Simulation summary

DFT-r2SCAN predicts that Li5PaO5 (lithium protactinium oxide) (C2/m) has an electron density-of-states effective mass of 6.24 m_0, a minimum directional electron effective mass of 1.95 m_0, an effective electron mass mn* in the direction of largest mass of 19.57 m_0, a CB to CB+1 separation ΔE at the CBM k-point of 0.75 eV, a DOS effective mass md* for holes of 2.66 m_0 and a minimum eigenvalue of the hole effective-mass tensor of 1.23 m_0.
DFT-r2SCAN predicts that LiCaN (lithium calcium nitride) (P4_2/mmc) has an electron density-of-states effective mass of 0.31 m_0, a minimum directional electron effective mass of 0.24 m_0, an effective electron mass mn* in the direction of largest mass of 0.37 m_0, a CB to CB+1 separation ΔE at the CBM k-point of 1.27 eV, a DOS effective mass md* for holes of 0.95 m_0 and a minimum eigenvalue of the hole effective-mass tensor of 0.88 m_0.
r2SCAN+rVV10 gives Be2P2Se6 (R-3) an electron density-of-states effective mass of 2.47 m_0, a minimum directional electron effective mass of 0.32 m_0, a CB to CB+1 separation ΔE at the CBM k-point of 0.34 eV, a DOS effective mass md* for holes of 2.85 m_0, a minimum eigenvalue of the hole effective-mass tensor of 0.38 m_0 and a vertical energy spacing from the valence band edge to the next band below of 0.69 eV.
DFT-r2SCAN gives LiCuO (Cmme) an electron density-of-states effective mass of 0.944 m_0, a minimum directional electron effective mass of 0.395 m_0, an effective electron mass mn* in the direction of largest mass of 1.046 m_0, a CB to CB+1 separation ΔE at the CBM k-point of 0.76 eV, a DOS effective mass md* for holes of 1.01 m_0 and a minimum eigenvalue of the hole effective-mass tensor of 0.455 m_0.
DFT-r2SCAN predicts that Ag3AuBr4 (P-42m) has an electron density-of-states effective mass of 0.24 m_0, a minimum directional electron effective mass of 0.23 m_0, an effective electron mass mn* in the direction of largest mass of 0.29 m_0, a CB to CB+1 separation ΔE at the CBM k-point of 3.09 eV, a DOS effective mass md* for holes of 1.99 m_0 and a minimum eigenvalue of the hole effective-mass tensor of 1.12 m_0.
DFT-r2SCAN predicts that half-Heusler LiMgSb (F-43m) has an electron density-of-states effective mass of 0.86 m_0, a minimum directional electron effective mass of 0.39 m_0, an effective electron mass mn* in the direction of largest mass of 0.39 m_0, a CB to CB+1 separation ΔE at the CBM k-point of 1.15 eV, a DOS effective mass md* for holes of 3.38 m_0 and a minimum eigenvalue of the hole effective-mass tensor of 0.41 m_0.
r2SCAN+D4 predicts that sphalerite-type cadmium(II) selenide has an electron density-of-states effective mass of 0.10 m_0, a smallest splitting between the lowest and next conduction bands near the conduction band minimum of 5.00 eV, a minimum directional electron effective mass of 0.11 m_0, an effective electron mass mn* in the direction of largest mass of 0.11 m_0, a CB to CB+1 separation ΔE at the CBM k-point of 5.00 eV and a DOS effective mass md* for holes of 2.09 m_0. Measurements on CdSe (F-43m) find an electron mass of 0.119 m_e (film, doped, 10.5 nm, 4.2 K, cyclotron resonance).
r2SCAN+rVV10 gives CsMnAs (cesium manganese arsenide) (P4/nmm) an electron density-of-states effective mass of 0.64 m_0, a minimum directional electron effective mass of 0.49 m_0, an effective electron mass mn* in the direction of largest mass of 1.20 m_0, a CB to CB+1 separation ΔE at the CBM k-point of 0.15 eV, a DOS effective mass md* for holes of 3.48 m_0 and a minimum eigenvalue of the hole effective-mass tensor of 0.60 m_0.
DFT-r2SCAN gives orthorhombic mercury oxide an electron density-of-states effective mass of 2.61 m_0, a minimum directional electron effective mass of 0.59 m_0, an effective electron mass mn* in the direction of largest mass of 3.67 m_0, a CB to CB+1 separation ΔE at the CBM k-point of 1.72 eV, a DOS effective mass md* for holes of 4.77 m_0 and a minimum eigenvalue of the hole effective-mass tensor of 0.78 m_0.
r2SCAN+rVV10 gives Bi2Zn5S8 (bismuth zinc sulfide) (P-4m2) an electron density-of-states effective mass of 1.27 m_0, a minimum directional electron effective mass of 0.24 m_0, a CB to CB+1 separation ΔE at the CBM k-point of 0.28 eV, a DOS effective mass md* for holes of 4.38 m_0, a minimum eigenvalue of the hole effective-mass tensor of 1.60 m_0 and a vertical energy spacing from the valence band edge to the next band below of 0.00 eV.
DFT-r2SCAN predicts that titanite-type CaGe2O5 (C2/c) has an electron density-of-states effective mass of 0.36 m_0, a minimum directional electron effective mass of 0.35 m_0, an effective electron mass mn* in the direction of largest mass of 0.39 m_0, a CB to CB+1 separation ΔE at the CBM k-point of 2.54 eV, a DOS effective mass md* for holes of 6.00 m_0 and a minimum eigenvalue of the hole effective-mass tensor of 1.83 m_0.
r2SCAN+rVV10 predicts that copper iron disulfide (CuFeS2) (P-4m2) has an electron density-of-states effective mass of 1.73 m_0, a minimum directional electron effective mass of 1.22 m_0, an effective electron mass mn* in the direction of largest mass of 1.77 m_0, a CB to CB+1 separation ΔE at the CBM k-point of 0.32 eV, a DOS effective mass md* for holes of 4.32 m_0 and a minimum eigenvalue of the hole effective-mass tensor of 1.08 m_0.
r2SCAN+rVV10 predicts that the Li-Ac-Bi compound Li3AcBi2 (P-3m1) has an electron density-of-states effective mass of 0.88 m_0, a minimum directional electron effective mass of 0.28 m_0, an effective electron mass mn* in the direction of largest mass of 0.47 m_0, a CB to CB+1 separation ΔE at the CBM k-point of 1.41 eV, a DOS effective mass md* for holes of 0.88 m_0 and a minimum eigenvalue of the hole effective-mass tensor of 0.14 m_0.
r2SCAN+rVV10 predicts that vacancy-ordered double perovskite Rb2PtBr6 (Fm-3m) has an electron density-of-states effective mass of 0.98 m_0, a minimum directional electron effective mass of 0.49 m_0, an effective electron mass mn* in the direction of largest mass of 0.49 m_0, a CB to CB+1 separation ΔE at the CBM k-point of 1.25 eV, a DOS effective mass md* for holes of 5.67 m_0 and a minimum eigenvalue of the hole effective-mass tensor of 1.44 m_0.
r2SCAN+rVV10 gives InSb2Se4Br (P3m1) an electron density-of-states effective mass of 0.21 m_0, a minimum directional electron effective mass of 0.14 m_0, an effective electron mass mn* in the direction of largest mass of 0.65 m_0, a CB to CB+1 separation ΔE at the CBM k-point of 0.89 eV, a DOS effective mass md* for holes of 1.61 m_0 and a minimum eigenvalue of the hole effective-mass tensor of 0.45 m_0.
r2SCAN+rVV10 gives rock-salt manganese(II) telluride an electron density-of-states effective mass of 0.67 m_0, a minimum directional electron effective mass of 0.29 m_0, an effective electron mass mn* in the direction of largest mass of 0.29 m_0, a CB to CB+1 separation ΔE at the CBM k-point of 0.50 eV, a DOS effective mass md* for holes of 0.69 m_0 and a minimum eigenvalue of the hole effective-mass tensor of 0.28 m_0. Experimentally, MnTe (hexagonal, P63/mmc) has a hole mass of 0.47 m_e (5e+19 carriers per cm³, 77 to 240 K, p-type, from thermopower).
DFT-r2SCAN predicts that lutetium oxide iodide (LuOI) (P4/nmm) has an electron density-of-states effective mass of 4.80 m_0, a minimum directional electron effective mass of 1.54 m_0, an effective electron mass mn* in the direction of largest mass of 5.13 m_0, a CB to CB+1 separation ΔE at the CBM k-point of 0.00 eV, a DOS effective mass md* for holes of 3.63 m_0 and a minimum eigenvalue of the hole effective-mass tensor of 0.47 m_0.
r2SCAN+U+rVV10 gives MgMnBr4 (magnesium manganese bromide) (R-3m) an electron density-of-states effective mass of 3.57 m_0, a smallest splitting between the lowest and next conduction bands near the conduction band minimum of 0.85 eV, a minimum directional electron effective mass of 1.03 m_0, a CB to CB+1 separation ΔE at the CBM k-point of 0.99 eV, a DOS effective mass md* for holes of 3.09 m_0 and a smallest energy separation to the next band among states near the valence band maximum of 0.00 eV.
r2SCAN+rVV10 predicts that the Cs-Li-In-Bi compound Cs2LiInBi2 (Ibam) has an electron density-of-states effective mass of 0.62 m_0, a minimum directional electron effective mass of 0.33 m_0, an effective electron mass mn* in the direction of largest mass of 1.89 m_0, a CB to CB+1 separation ΔE at the CBM k-point of 0.13 eV, a DOS effective mass md* for holes of 0.65 m_0 and a minimum eigenvalue of the hole effective-mass tensor of 0.30 m_0.
r2SCAN+D4 gives niobium(V) oxynitride (NbON) (Pmmn) an electron density-of-states effective mass of 1.96 m_0, a smallest splitting between the lowest and next conduction bands near the conduction band minimum of 0.92 eV, a minimum directional electron effective mass of 0.17 m_0, a CB to CB+1 separation ΔE at the CBM k-point of 1.01 eV, a DOS effective mass md* for holes of 1.45 m_0 and a smallest energy separation to the next band among states near the valence band maximum of 0.43 eV.
r2SCAN+rVV10 predicts that TlCu2TaS4 (Ama2) has an electron density-of-states effective mass of 1.95 m_0, a minimum directional electron effective mass of 1.14 m_0, an effective electron mass mn* in the direction of largest mass of 1.64 m_0, a CB to CB+1 separation ΔE at the CBM k-point of 0.13 eV, a DOS effective mass md* for holes of 1.94 m_0 and a minimum eigenvalue of the hole effective-mass tensor of 0.62 m_0.
r2SCAN+rVV10 gives Nb2S4IBr3 (Cm) an electron density-of-states effective mass of 2.50 m_0, a minimum directional electron effective mass of 0.95 m_0, an effective electron mass mn* in the direction of largest mass of 4.69 m_0, a CB to CB+1 separation ΔE at the CBM k-point of 0.40 eV, a DOS effective mass md* for holes of 3.60 m_0 and a minimum eigenvalue of the hole effective-mass tensor of 0.30 m_0.
DFT-r2SCAN predicts that LiSi2N3 (Cmc2_1) has an electron density-of-states effective mass of 1.03 m_0, a minimum directional electron effective mass of 0.42 m_0, an effective electron mass mn* in the direction of largest mass of 1.74 m_0, a CB to CB+1 separation ΔE at the CBM k-point of 0.09 eV, a DOS effective mass md* for holes of 5.86 m_0 and a minimum eigenvalue of the hole effective-mass tensor of 0.97 m_0.
r2SCAN+D4 predicts that LiI3 (P42/m) has an electron density-of-states effective mass of 4.40 m_0, a smallest splitting between the lowest and next conduction bands near the conduction band minimum of 0.03 eV, a minimum directional electron effective mass of 0.27 m_0, an effective electron mass mn* in the direction of largest mass of 8.85 m_0, a CB to CB+1 separation ΔE at the CBM k-point of 0.67 eV and a DOS effective mass md* for holes of 1.59 m_0.